Computed values

Q: What does GGA-PBEsol give for InScYN3 (I4mm) (under biaxial strain of +1% in the (100) plane)?
A: The volume is 13.0 Å3/atom.

Task: estimate the r²SCAN+rVV10 result for 19H-SiC (remark: doubtful: it includes the strain energy of another functional's geometry).
Answer: heat of formation -0.36 eV atom⁻¹
As measured, SiC (β, cubic, F-43m) has a formation enthalpy of -65.3 kJ/mol (298 K).

Task: estimate the SevenNet-0 (machine-learned potential) result for Si5GeP8 (Pm).
Answer: volume 21.3 Å3/atom

Q: What does rigid-ion Morse (force field) give for Zn6MgO7 (Imm2) (+3% (001) biaxial strain, out-of-plane dimension fixed)?
A: The strain-induced change in total energy is 18.32 meV per atom and the half-trace of the in-plane stress tensor (compression negative) is 7.758 GPa.

Task: estimate the MACE-MPA-0 (machine-learned potential) result for Mg3ZnO4 (C2/m).
Answer: lowest optical-branch frequency at the BZ center (negative for an imaginary mode) 141.6 cm⁻¹

Q: What does GW (G0W0 from PBEsol) give for ordered Na1.5Li1.5As (P3m1)?
A: The calculated E_gap is 1.22 eV.

Task: estimate the r²SCAN+D3(BJ) result for PtTe (R-3m) (-1.2% biaxial strain in the (10-10) plane).
Answer: density of states within about 0.2 eV of the Fermi energy 0.441 states/eV per atom, average electron speed at the Fermi level 8.517 10⁵ m/s, strain-induced change in total energy 2.101 meV per atom and half-trace of the in-plane stress tensor (compression negative) -1.205 GPa

Task: estimate the LDA result for LaMnAu2 (P4/mmm).
Answer: total magnetic moment per atom 1.02 μ_B/atom

Task: estimate the GGA-PBEsol result for B3V3N8 (P-6) (remark: doubtful).
Answer: density of states within about 0.4 eV of the Fermi energy 0.178 states/eV per atom

Q: What does WC give for TiZrPb2O6 (Pmm2) (under biaxial strain of -1.6% in the (001) plane) (remark: doubtful)?
A: The directionally averaged hole effective mass (harmonic mean) is 0.494 m_e.

Task: estimate the GGA-PBEsol result for TlAsO4 (I-4) (remark: doubtful: the cell is unstable against strain in DFT).
Answer: elastic tensor component C11 -1.78 GPa, elastic tensor component C12 50.38 GPa, elastic tensor component C13 10.77 GPa, elastic tensor component C33 9.11 GPa and elastic tensor component C44 6.85 GPa

Task: estimate the LDA result for Au2SrO4 (I41/a).
Answer: volume 13.4 Å3/atom
When it is measured, the volume is 13.88 Å³/atom (diffraction).

Task: estimate the PET-OMAD-S (machine-learned potential) result for VTaLi2Se6 (R3).
Answer: elastic tensor component C44 10.88 GPa, Poisson's ratio (Hill) 0.336, vL (polycrystal) 3.333 km/s, isotropic aggregate VS 1.655 km/s and θD^el 202.7 K

Q: What does optB88-vdW give for Ti2NbHfO8 (Cmmm) (remark: doubtful: it includes the strain energy of another functional's geometry)?
A: The heat of formation is -3.44 eV atom⁻¹.

Task: estimate the MACE-MPA-0+D3(BJ) (machine-learned potential) result for PbSiCl6 (C2) (ε_[100] = +2.4%, uniaxial).
Answer: strain-induced change in total energy 0.503 meV per atom and σ_uniaxial (tensile > 0) 0.222 GPa

Q: What does PW91 give for a 2D sheet of CrCl3?
A: The electron affinity (EA) is 4.98 eV.

Task: estimate the GGA-PBE result for OsNi2Sn7 (Fmm2).
Answer: largest on-site spin moment 0.000 μ_B

Q: What does PET-OMat-S (machine-learned potential) give for PbSiGe2 (P2)?
A: The heat of formation is 0.36 eV atom⁻¹.

Task: estimate the GGA-PBE result for AlLaSc2O6 (R3) (remark: doubtful).
Answer: directionally averaged hole effective mass (harmonic mean) 2.250 m_e

Task: estimate the GGA-PBEsol result for AlPtMo6 (Pm-3) (ε_[110] = -3%, uniaxial).
Answer: calculated density 11.10 g/cm³, nearest-neighbor distance averaged over all atoms 2.492 Å, shortest Mo–neighbor distance in the first coordination shell 2.408 Å, longest center-to-vertex distance in the Mo coordination polyhedron 3.074 Å and mean transverse normal strain 0.973 %

Q: What does HSE06@PBE give for CaCdHg6S8 (P-42m) (at 8 GPa)?
A: The calculated E_gap is 1.26 eV.

Q: What does GGA-PBEsol give for tetragonal MoO2?
A: The density of states within about 0.2 eV of the Fermi energy is 0.544 states/eV per atom, the spin polarisation of the electronic states near the Fermi level is 32.21 % and the largest on-site spin moment is 1.598 μ_B.

Q: What does GGA-PBEsol give for NbHfO4 (Pc)?
A: The density of states within about 0.4 eV of the Fermi energy is 0.403 states/eV per atom.

Q: What does GGA-PBE give for Al2NP (R3m) (under biaxial strain of -0.75% in the (0001) plane)?
A: The volume is 15.1 Å3/atom.

Q: What does optB88-vdW give for VInS2Se2 (P-6m2)?
A: The calculated E_gap is 0.00 eV.

Q: What does rev-vdW-DF2 give for RuMo (P-6m2) (-3.6% (0001) biaxial strain, out-of-plane dimension fixed)?
A: The density of states within about 0.2 eV of the Fermi energy is 0.764 states/eV per atom and the average electron speed at the Fermi level is 6.091 10⁵ m/s.

Q: What does HSE06@PBE give for Ba3B2As4 (P212121) (under biaxial strain of -1% in the (010) plane)?
A: The calculated Eg^dir is 1.964 eV.

Q: What does optB88-vdW give for Cu2HfYSi4 (P4mm)?
A: The density of states within about 0.2 eV of the Fermi energy is 0.443 states/eV per atom.

Task: estimate the HSE result for Al2GaInAs3Sb (P21) (1.5 GPa).
Answer: calculated Eg^dir 1.509 eV

Q: What does GGA-PBE give for AlBiO2Te (I4mm)?
A: The volume is 19.4 Å3/atom.

Q: What does GGA-PBE give for m-ZrO2 (under biaxial strain of +1.6% in the (100) plane)?
A: The calculated E_gap is 3.64 eV.
As measured, unstrained ZrO2 (monoclinic, P21/c) has a band gap of 5.83 eV (direct).

Q: What does GGA-PBEsol give for LiCl (Fm-3m) (in the LiBr lattice)?
A: The ε∞ (isotropic average) is 2.820, the orientationally averaged refractive index in the long-wavelength limit is 1.679 and the signed birefringence (nε − nω) is 0.000.
Experiment gives unstrained LiCl (Fm-3m) an electronic permittivity of 2.79 and a refractive index of 1.662 (at 589.3 nm, immersion method).